Computed values

Mn-Fe-Ni compound MnFe6Ni7 (P4/mmm) by PET-OMat-S (machine-learned potential) → shear modulus (Hill average) 82.49 GPa, Young's modulus (Hill average) 211.9 GPa, elastic constant C11 304.8 GPa, elastic constant C12 23.60 GPa, elastic constant C13 141.8 GPa, elastic constant C33 280.5 GPa
HfTa2SiC4 (P3m1) by PET-MAD-S 1.6 (machine-learned potential) → shear modulus (Hill average) 86.79 GPa, Young's modulus (Hill average) 226.5 GPa, elastic constant C11 316.5 GPa, elastic constant C12 117.7 GPa, elastic constant C13 149.2 GPa, elastic constant C33 279.0 GPa
PbTe (Cmcm) by DFT-LDA → shear modulus (Hill average) 21.32 GPa, Young's modulus (Hill average) 55.43 GPa, energy relative to the NiAs type structure 1.82 meV/atom, Poisson's ratio (Hill average) 0.300, longitudinal speed of sound in a polycrystal 2.998 km/s, transverse speed of sound in a polycrystal 1.603 km/s; vs lab value: PbTe (Fm-3m): shear modulus = 23.1 GPa, Young's modulus = 58 GPa, longitudinal speed of sound = 2910 m/s, or 2.91 km/s (300 K, ultrasonic pulse-echo); PbTe (NaCl type, Fm-3m): transverse speed of sound = 1600 m/s; PbTe (rock salt, Fm-3m): Poisson's ratio = 0.28 (ultrasonic sound velocity)
Zr-W compound Zr3W (Immm) by PET-OMat-S (machine-learned potential) → shear modulus (Hill average) 31.41 GPa, Young's modulus (Hill average) 85.30 GPa, Poisson's ratio (Hill average) 0.358, longitudinal speed of sound in a polycrystal 3.970 km/s, transverse speed of sound in a polycrystal 1.868 km/s, elastic Debye temperature 226.5 K
lead mercury sulfide (Pb2HgS3) (I4/mmm) by MACE-MPA-0 (machine-learned potential) → shear modulus (Hill average) 15.47 GPa, Young's modulus (Hill average) 37.82 GPa, elastic constant C11 48.22 GPa, elastic constant C12 18.88 GPa, elastic constant C13 3.99 GPa, elastic constant C33 54.63 GPa
lanthanum lutetium copper oxide (LaLuCu2O4) (P-3m1) by DFT (PBEsol) → shear modulus (Hill average) 27.77 GPa, Young's modulus (Hill average) 77.28 GPa, elastic constant C11 166.5 GPa, elastic constant C12 72.51 GPa, elastic constant C13 92.49 GPa
lead phosphide (Pb3P4) (P-43m) by PET-OMat-S (machine-learned potential) → shear modulus (Hill average) 19.41 GPa, Young's modulus (Hill average) 48.08 GPa, elastic constant C11 54.35 GPa, elastic constant C12 18.81 GPa, elastic constant C44 20.59 GPa, Poisson's ratio (Hill average) 0.239
C15 ScIr2 by CHGNet 0.3.0 (machine-learned potential) → shear modulus (Hill average) 38.27 GPa, Young's modulus (Hill average) 108.7 GPa, elastic constant C11 256.6 GPa, elastic constant C12 212.6 GPa, elastic constant C44 55.44 GPa, Poisson's ratio (Hill average) 0.420
Mn2IrCo2CuAl2 (I222) by SevenNet-0 (machine-learned potential) → shear modulus (Hill average) 34.64 GPa, Young's modulus (Hill average) 96.53 GPa, highest zone-centre vibration of the computed cell 306.6 cm⁻¹, energy relative to the P-4m2 order with 100% unlike pairs -8.189 meV/atom, Poisson's ratio (Hill average) 0.393, longitudinal speed of sound in a polycrystal 4.725 km/s
K2ZrCl4Br2 (I4/m) by DFT (PBEsol) → shear modulus (Hill average) 5.63 GPa, Young's modulus (Hill average) 14.44 GPa, elastic constant C11 17.81 GPa, elastic constant C12 4.68 GPa, elastic constant C13 8.72 GPa
Sc-Zn-Al compound Sc6ZnAl5 (Cmmm) by PET-OMat-S (machine-learned potential) → shear modulus (Hill average) 36.95 GPa, Young's modulus (Hill average) 95.37 GPa, Poisson's ratio (Hill average) 0.291, longitudinal speed of sound in a polycrystal 6.089 km/s, transverse speed of sound in a polycrystal 3.308 km/s, elastic Debye temperature 409.9 K
BaSrScFeO6 (F-43m) by DFT (PBEsol) (remark: not the ground state) → shear modulus (Hill average) 94.58 GPa, Young's modulus (Hill average) 237.8 GPa, elastic constant C11 293.1 GPa, elastic constant C12 98.40 GPa, elastic constant C44 92.78 GPa, largest spin moment on one atom 2.185 μB
SrAuBi (P63/mmc) by r2SCAN meta-GGA → shear modulus (Hill average) 24.53 GPa, Young's modulus (Hill average) 62.75 GPa, elastic constant C11 113.8 GPa, elastic constant C12 59.26 GPa, elastic constant C13 17.55 GPa, elastic constant C33 55.85 GPa
strontium rhodium silicide (SrRh2Si2) (I4/mmm) by PET-OMat-S (machine-learned potential) → shear modulus (Hill average) 61.44 GPa, Young's modulus (Hill average) 146.6 GPa, elastic constant C11 190.9 GPa, elastic constant C12 69.80 GPa, elastic constant C13 47.09 GPa, elastic constant C33 80.91 GPa
Ti7Sn4 (R-3m) by MACE-MPA-0 (machine-learned potential) → shear modulus (Hill average) 25.61 GPa, Young's modulus (Hill average) 70.97 GPa, elastic constant C11 151.8 GPa, elastic constant C12 83.52 GPa, elastic constant C13 58.92 GPa, elastic constant C33 228.8 GPa
Ag3TeSe4 (Pm-3m), C2/m order with 50% unlike pairs by PET-OMAD-S (machine-learned potential) → shear modulus (Hill average) 15.92 GPa, Young's modulus (Hill average) 44.89 GPa, highest zone-centre vibration of the computed cell 163.4 cm⁻¹, energy relative to the C2/m order with 42% unlike pairs 19.13 meV/atom, Poisson's ratio (Hill average) 0.410
Ag2CuNTe4 (I-4) by PET-MAD-S 1.6 (machine-learned potential) (remark: doubtful: it relaxed to a cell whose proportions differ from the given one's by over 8%) → shear modulus (Hill average) 15.41 GPa, Young's modulus (Hill average) 42.23 GPa, elastic constant C11 76.00 GPa, elastic constant C12 53.67 GPa, elastic constant C13 46.15 GPa, elastic constant C33 56.41 GPa
Ru8Ge (I4/mmm) by PET-OMat-S (machine-learned potential) → shear modulus (Hill average) 117.4 GPa, Young's modulus (Hill average) 306.2 GPa, elastic constant C11 393.9 GPa, elastic constant C12 204.2 GPa, elastic constant C13 184.4 GPa, elastic constant C33 409.3 GPa
ordered RuAs1.5P0.5 (Pm) by PET-OMAD-S (machine-learned potential) → shear modulus (Hill average) 99.02 GPa, Young's modulus (Hill average) 245.9 GPa, Poisson's ratio (Hill average) 0.242, longitudinal speed of sound in a polycrystal 6.065 km/s, transverse speed of sound in a polycrystal 3.539 km/s, elastic Debye temperature 463.5 K
Cs2BaZn2S4 (C2/m) by SevenNet-0+D3(BJ) (machine-learned potential) → shear modulus (Hill average) 12.78 GPa, Young's modulus (Hill average) 32.64 GPa, Poisson's ratio (Hill average) 0.277, longitudinal speed of sound in a polycrystal 3.140 km/s, transverse speed of sound in a polycrystal 1.744 km/s, elastic Debye temperature 188.1 K
NiAu5Ag2 (I4/mmm) by SevenNet-0 (machine-learned potential) → shear modulus (Hill average) 7.99 GPa, Young's modulus (Hill average) 23.47 GPa, elastic constant C11 133.4 GPa, elastic constant C12 116.7 GPa, elastic constant C13 115.5 GPa, elastic constant C33 151.6 GPa
Pd-Pt-Co compound Pd2PtCo5 (Cmmm) by EAM (force field) → shear modulus (Hill average) 60.82 GPa, Young's modulus (Hill average) 165.8 GPa, Poisson's ratio (Hill average) 0.363, longitudinal speed of sound in a polycrystal 4.947 km/s, transverse speed of sound in a polycrystal 2.292 km/s, elastic Debye temperature 330.3 K
barium calcium vanadium oxide (BaCaV2O7) (C2) by PET-OMAD-S (machine-learned potential) → shear modulus (Hill average) 21.14 GPa, Young's modulus (Hill average) 56.98 GPa, Poisson's ratio (Hill average) 0.348, longitudinal speed of sound in a polycrystal 4.963 km/s, transverse speed of sound in a polycrystal 2.397 km/s, elastic Debye temperature 317.9 K
Mo-Ni-Cu-Al compound Mo2NiCuAl4 (Amm2) by PET-OMat-S (machine-learned potential) (remark: doubtful: the cell is unstable against strain in DFT) → shear modulus (Hill average) 37.77 GPa, Young's modulus (Hill average) 104.6 GPa, Poisson's ratio (Hill average) 0.385, longitudinal speed of sound in a polycrystal 5.663 km/s, transverse speed of sound in a polycrystal 2.453 km/s, elastic Debye temperature 342.6 K